| Compound | Space group | Case | experiment | Method | Remark | Result |
|---|---|---|---|---|---|---|
| Cs3Ge2Cl7 | I4/mmm | - | - | hybrid DFT (HSE06) | - | theoretical bandgap 1.82 eV |
| tetragonal O4PaY | I41/amd | - | - | DFT (r2SCAN) | - | net magnetic moment μ 0.00 Bohr magnetons per atom |
| hexagonal CuLuSi | P63mc | - | - | DFT (r2SCAN) | - | net magnetic moment μ 0.00 Bohr magnetons per atom |
| BeGaF5 | C2/c | - | - | r2SCAN+rVV10 | - | net magnetic moment μ 0.00 Bohr magnetons per atom |
| Ca2MgAsN | Ima2 | - | - | DFT (r2SCAN) | - | crystal density 3.36 g/cm^3; ΔE vs. competing phases 33 meV per atom; energy of cohesion 3.87 eV/atom |
| tetragonal Ca2Ga2H2Yb | I4/mmm | - | - | DFT (PBEsol) | - | line resistivity at 8 nm linewidth and 300 K (square cross-section) 33.7 μΩ-cm |
| tetragonal CuLi2Si2 | I41/amd | - | - | isotropic Eliashberg theory in PBEsol | - | superconducting Tc within the isotropic approximation to Eliashberg theory 0.0 K |
| tetragonal Ga3Li2 | P4/mbm | wavelength: 300, thickness: 10 | - | PBEsol, from the optical spectrum | - | plasma frequency of the conduction electrons 6.84 eV |
| monoclinic LiO2Sb | C2/c | - | - | DFT (r2SCAN) | - | static dielectric constant ε0 24.8 |
| hexagonal AsLiSr | P-6m2 | - | AsLiSr (Pnma): volume 23.13 Å³/atom (295 K, diffraction) | DFT (r2SCAN) | - | V/N 24.1 Å³/atom |
| TaOF3 | Imm2 | - | - | r2SCAN+rVV10 | - | net magnetic moment μ 0.00 Bohr magnetons per atom |
| monoclinic BaLaO9RbTi3 | Cm | gap: HSE06, wavelength: 1550, thickness: 500 | - | r2SCAN with independent particles and HSE06's gap, at long wavelengths | - | static refractive index in the independent-particle approximation 2.22; Δn(ω→0) in the IPA 0.053 |
| tetragonal Br2FRb | P4/mmm | - | - | r2SCAN+rVV10 | - | net magnetic moment μ 0.00 Bohr magnetons per atom |
| LiZn3 | P63/mmc | - | - | DFT (r2SCAN) | - | heat of formation -0.16 eV/atom |
| tetragonal Ge2Ru2Sr | I4/mmm | - | - | DFT (PBEsol) | - | electron-phonon resistivity at room temperature along the direction of highest conductivity 26.31 μΩ-cm; ratio of the largest to the smallest principal resistivity 1.22; phonon contribution to the electrical resistivity at 77 K (Ziman formula) 4.58 μΩ-cm; phonon-limited temperature coefficient of resistivity α (300 K) 0.36 % per K; Drude relaxation time at room temperature 21.2 fs; plasma frequency (PBEsol) 2.87 eV |
| hexagonal IRu2Y2 | P63/mmc | - | - | r2SCAN+rVV10 | the magnetic order is undecided | net magnetic moment μ 0.19 Bohr magnetons per atom |